Computed values

Measurements on FeS (phase not stated) find a density of 4.84 g/cm³ (293 K) and a cohesive energy of 792 kJ/mol (heats of formation). At the r²SCAN level, FeS (space group I-4m2) shows a mass per unit volume of 3.87 g/cc, an energy above the convex hull of competing phases of 52 meV per atom and a cohesive energy (E_coh) of 4.31 eV atom⁻¹.
At the r²SCAN+rVV10 level, TaSnOF5 (space group P-1) shows a calculated E_g of 3.77 eV.
According to r²SCAN, D022 NbPd3 (space group I4/mmm) has a mass per unit volume of 11.21 g/cc, a cohesive energy (E_coh) of 5.12 eV atom⁻¹ and a N(E_F) of 0.46 per eV per atom.
When NaSbO3 (R-3) is measured, the volume is 12.92 Å³/atom (diffraction). According to HSE, NaSbO3 (space group Fddd) has a volume per atom of 13.1 A^3/atom.
According to r²SCAN, NbTaCN (space group R3m) (no spin) has a volume per atom of 11.1 A^3/atom.
At the r²SCAN level, AgNa5As2 (space group R-3m) shows a formation energy from the elements of -0.49 eV atom⁻¹.
According to r²SCAN+rVV10, LuPbO2F (space group P21/c) has a calculated E_g of 3.21 eV.
According to r²SCAN, LaClF2 (space group Cmcm) has a formation energy from the elements of -3.92 eV atom⁻¹.